First-principles data

zinc-blende AlAs in #216 / GW (G0W0 from PBE) / calculated lowest direct bandgap 2.962 eV [measured: smallest direct gap = 3.14 eV (zincblende, 300 K, transmission)]
3R-InCuO2, 3 GPa / HSEsol / calculated lowest direct bandgap 2.732 eV
trigonal AlInP2 in #156, +0.8% biaxial strain parallel to (0001) / HSE06@PBE / calculated lowest direct bandgap 2.352 eV [measured: Al0.5In0.5P (alloy, F-43m): smallest direct gap = 2.69 eV (film, 5 K)]
half-Heusler NiScSb, +2.25% biaxial strain parallel to (001) / DFT (PBEsol) (remark: doubtful: the gap is so narrow that the bands may be crossed or inverted) / calculated lowest direct bandgap 1.150 eV